[PET-OMATPES (a learned potential that was trained on r2SCAN), at its own relaxed structure and not DFT's] B1 CeS: volume per atom = 24.4 Å³ per atom; vs measured: volume = 24.11 Å³/atom (diffraction)
[rVV10] Heusler AlZrPd₂ (Fm-3m): volume per atom = 17.2 Å³ per atom
[OFR2] orthorhombic Sb2Se3 (Pnma): volume per atom = 27.3 Å³ per atom; vs measured: volume = 27.09 Å³/atom (diffraction)
[revPBE+D3] In₃CuK₂Se₆ (C2/c) (remark: it relaxed far from the starting structure): volume per atom = 28.3 Å³ per atom; vs measured: volume = 28.88 Å³/atom (293 K, diffraction)
[r2SCAN+D3] PbCl2-type SnCl₂: volume per atom = 26.6 Å³ per atom; vs measured: volume = 26.49 Å³/atom (diffraction)
[r2SCANh] C15 YIr2 (Fd-3m): volume per atom = 17.7 Å³ per atom; vs measured: volume = 17.58 Å³/atom (diffraction)
[revPBE] C14 ScMn2 (P63/mmc): volume per atom = 14.9 Å³ per atom
[r2SCAN+D3] L12 AuCu₃: volume per atom = 12.7 Å³ per atom; vs measured: volume = 13.08 Å³/atom (diffraction)
[r2SCAN+D4] β-Pt₃Nb: volume per atom = 15.5 Å³ per atom; vs measured: volume = 15.35 Å³/atom (diffraction)
[optB86b-vdW] YbKSiS₄ (P2₁): volume per atom = 23.9 Å³ per atom; vs measured: volume = 24.10 Å³/atom (298 K, diffraction)
[optB86b-vdW] zinc-blende MgS: volume per atom = 22.8 Å³ per atom; vs measured: MgS (Fm-3m): volume = 17.61 Å³/atom (diffraction)
[r2SCAN0] Ta₂MgO₆ (P4₂/mnm): volume per atom = 11.2 Å³ per atom; vs measured: volume = 11.38 Å³/atom (diffraction)
[HSEsol] Cu₂CsI₃ (Cmcm): volume per atom = 34.3 Å³ per atom; vs measured: volume = 34.94 Å³/atom (diffraction)
[PBE0] marcasite-type RuSb₂ (Pnnm): volume per atom = 21.0 Å³ per atom; vs measured: volume = 21.05 Å³/atom (diffraction)
[DFT-PBE] GaPd (P2₁3): volume per atom = 15.3 Å³ per atom; vs measured: volume = 14.68 Å³/atom (295 K, diffraction)
[r2SCANh] Ba2YInTe5 (Cmc21): volume per atom = 37.1 Å³ per atom; vs measured: volume = 35.49 Å³/atom (153 K, diffraction)
[r2SCANh] iseite (Mo₃Mn₂O₈): volume per atom = 11.4 Å³ per atom; vs measured: volume = 11.50 Å³/atom (diffraction)
[vdW-DF-cx] Fe₂BaSe₃ (Pnma): volume per atom = 22.8 Å³ per atom; vs measured: volume = 24.50 Å³/atom (5 K, diffraction)
[DFT (r2SCAN)] chalcopyrite GaCuSe₂ (I-42d): volume per atom = 21.8 Å³ per atom; vs measured: volume = 21.76 Å³/atom (293 K, diffraction)
[BEEF-vdW] InSb2S4Cl (C2/m): volume per atom = 26.5 Å³ per atom; vs measured: volume = 24.32 Å³/atom (293 K, diffraction)
[optB86b-vdW] rock-salt LiBr (Fm-3m): volume per atom = 20.3 Å³ per atom; vs measured: volume = 20.81 Å³/atom (diffraction)
[DFT (r2SCAN)] GdFe₃B₄O₁₂ (R32): volume per atom = 10.0 Å³ per atom; vs measured: volume = 9.87 Å³/atom (297 K, diffraction)
[vdW-DF2] bixbyite-type Tm₂S₃: volume per atom = 26.1 Å³ per atom; vs measured: volume = 24.35 Å³/atom (diffraction)
[optB86b-vdW] V₄GaS₈ (F-43m): volume per atom = 17.1 Å³ per atom; vs measured: volume = 17.34 Å³/atom (diffraction)
[optB88-vdW] orthorhombic K₃SbS₄: volume per atom = 28.6 Å³ per atom; vs measured: volume = 29.12 Å³/atom (diffraction)
[SCAN] hcp Ho: volume per atom = 30.5 Å³ per atom; vs measured: volume = 31.12 Å³/atom (diffraction)
[hybrid DFT (HSE06)] Tl₂TeI₆ (P2₁/c): volume per atom = 42.1 Å³ per atom; vs measured: volume = 40.12 Å³/atom (diffraction)
[rVV10] orthorhombic FeGdO₃: volume per atom = 11.8 Å³ per atom; vs measured: volume = 11.50 Å³/atom (diffraction)
[HSE06+D3] orthorhombic SiP (Cmc2₁): volume per atom = 19.3 Å³ per atom; vs measured: volume = 20.64 Å³/atom (293 K, diffraction)
[MACE-MPA-0 (a learned potential that was trained on PBE), at its own relaxed structure and not DFT's] wurtzite CdSe (P63mc): volume per atom = 30.3 Å³ per atom; vs measured: volume = 28.05 Å³/atom (diffraction)
[DFT (LDA)] VNa₃B₆O₁₃ (P2₁2₁2₁): volume per atom = 10.1 Å³ per atom; vs measured: volume = 10.77 Å³/atom (273 K, diffraction)
[BLYP] β-CdP₂ (P4₃2₁2): volume per atom = 25.4 Å³ per atom; vs measured: volume = 23.04 Å³/atom (diffraction)